When Hf2Ta3WC6 [C2] (-1% uniaxial deformation along [100]) is calculated with DFT (PBE), the a-axis lattice constant is 5.469 angstrom, the cell parameter along the b axis is 9.596 angstrom, the unit cell dimension c is 5.533 angstrom, the crystallographic density D_x is 14.02 g cm⁻³, the ⟨d_NN⟩ is 2.233 angstrom and the shortest bond length from C to its first coordination sphere is 2.222 angstrom.
When Li4Ti2SiGeO10 [P-4m2] (+2.4% biaxial strain in the (001) plane) is calculated with DFT (PBEsol), the a-axis lattice constant is 6.674 angstrom, the unit cell dimension c is 4.239 angstrom, the crystallographic density D_x is 3.379 g cm⁻³, the ⟨d_NN⟩ is 1.781 angstrom, the shortest bond length from Li to its first coordination sphere is 2.040 angstrom and the longest Li–neighbour distance in the first coordination sphere is 2.056 angstrom.
We ran DFT (r2SCAN) on Zr2WSiO8 [R3m] and found that its a-axis lattice constant is 5.944 angstrom, its unit cell dimension c is 30.61 angstrom, its crystallographic density D_x is 2.779 g cm⁻³, its ⟨d_NN⟩ is 1.779 angstrom, its shortest bond length from Zr to its first coordination sphere is 1.967 angstrom and its longest Zr–neighbour distance in the first coordination sphere is 1.980 angstrom.
We ran DFT (PBE) on LaNi2In4 [Pnma] and found that its a-axis lattice constant is 18.36 angstrom, its cell parameter along the b axis is 4.537 angstrom and its unit cell dimension c is 7.077 angstrom.
We ran DFT (PBEsol) on BaSrMn2O6 [P63/mmc] (+1% biaxial strain in the (0001) plane) (remark: not the ground state) and found that its a-axis lattice constant is 5.603 angstrom, its unit cell dimension c is 9.058 angstrom, its crystallographic density D_x is 5.809 g cm⁻³, its ⟨d_NN⟩ is 2.084 angstrom, its shortest bond length from O to its first coordination sphere is 1.904 angstrom and its longest O–neighbour distance in the first coordination sphere is 1.910 angstrom.
When SnReS2Se2 [P3m1] (-2% biaxial strain parallel to (0001)) is calculated with r²SCAN+D3(BJ), the a-axis lattice constant is 3.419 angstrom, the unit cell dimension c is 24.72 angstrom, the crystallographic density D_x is 6.995 g cm⁻³, the ⟨d_NN⟩ is 2.531 angstrom, the shortest bond length from S to its first coordination sphere is 2.405 angstrom and the longest S–neighbour distance in the first coordination sphere is 2.550 angstrom.
When half-Heusler ErAuSn is calculated with DFT (PBEsol), the a-axis lattice constant is 6.658 angstrom, the crystallographic density D_x is 10.87 g cm⁻³ and the ⟨d_NN⟩ is 2.883 angstrom. In experiments on ErAuSn (F-43m), a = 6.605 Å (powder X-ray diffraction).
When GeBiSbS4 [I-4m2] is calculated with DFT (PBE), the a-axis lattice constant is 5.562 angstrom, the unit cell dimension c is 10.94 angstrom, the crystallographic density D_x is 5.215 g cm⁻³ and the ⟨d_NN⟩ is 2.754 angstrom.